Calculated properties

kesterite Cu2ZnSnSe4 (I-4), -0.5% biaxial strain in the (100) plane by PET-OMat-S (machine-learned potential) (remark: without LO-TO splitting) → top zone-centre optical mode 211 cm⁻¹ [observed: unstrained Cu2ZnSnSe4 (I-4): highest zone-centre phonon = 236 cm⁻¹ (powder, Raman)]
Mg2ScCu3 (P4/mmm), on the lattice of Mg2ScPd3 by MACE-MPA-0 (machine-learned potential) (remark: without LO-TO splitting) → top zone-centre optical mode 239 cm⁻¹
W3Se4Te2 (P-3m1) by r²SCAN+rVV10 (remark: without LO-TO splitting) → top zone-centre optical mode 269 cm⁻¹
SrAl2 (P6/mmm) by GGA-PBEsol (remark: without LO-TO splitting) → top zone-centre optical mode 337 cm⁻¹
Hf2SnN (P6_3/mmc), at the lattice parameters of Hf2GeN by SevenNet-0 (machine-learned potential) (remark: without LO-TO splitting) → top zone-centre optical mode 475 cm⁻¹
TiSb2Rh9 (P-3m1), at the lattice parameters of TiV2Rh9 by r²SCAN (remark: without LO-TO splitting) → top zone-centre optical mode 291 cm⁻¹
Hf2Zr2O (P-3m1) by HISS (remark: without LO-TO splitting) → top zone-centre optical mode 438 cm⁻¹
BC8 Si by r²SCAN (remark: without LO-TO splitting) → top zone-centre optical mode 457 cm⁻¹ [observed: Si (diamond cubic, Fd-3m): highest zone-centre phonon = 520 cm⁻¹ (single crystal, micro-Raman)]